Simulation summary

[an optimally tuned hybrid (PBE-based, with a spin-orbit correction)] PaOCl3 (space group C2/m): calculated excess of the least direct gap over the band gap, by the optimally tuned hybrid = 0.04 eV
[r²SCAN+U] FeClF (space group P21, No. 4): largest altermagnetic splitting = 0.13 eV, mean altermagnetic splitting = 0.026 eV, lead of the best altermagnetic order over the best other = 5.6 meV per magnetic atom
[r2SCAN meta-GGA] Rh2LiP2 (space group I4/mmm, No. 139): shear modulus = 52 GPa, Young's modulus = 140 GPa
[r²SCAN+rVV10] MoBe2ZnN4 (space group Pc, No. 7): density = 5.01 g/cm³, cohesive energy = 5.08 eV/atom
[DFT (PBEsol)] Nb6O13 (space group C2/m): magnetic moment = 0.00 μB/atom
[PBE+U] UMnO4 (space group Cmmm, No. 65): calculated band gap = 1.11 eV
[r²SCAN+rVV10] TiNdKO4 (space group P4/nmm, No. 129) (remark: 4f moments left out): magnetic moment = 0.00 μB/atom
[PBE0] cubic ZrMgF6: calculated least direct gap = 10.02 eV, density = 2.99 g/cm³, energy above competing phases = -48 meV/atom
[r²SCAN+rVV10] TaCsS3 (space group P63mc, No. 186): density = 4.96 g/cm³, energy above competing phases = 13 meV/atom, cohesive energy = 5.03 eV/atom
[r²SCAN+rVV10] GdMg5Bi4 (space group P-3m1): calculated band gap = 0.00 eV
[DFT (PBE)] VCrO4 (space group I41md, No. 109): volume = 9.9 Å³/atom [experimental value: VCrO4 (Cmcm): volume 11.38 Å³/atom (diffraction)]
[DFT (PBE)] LiCN (space group Pnma): formation energy = -0.26 eV/atom [experimental value: formation enthalpy -121 kJ/mol]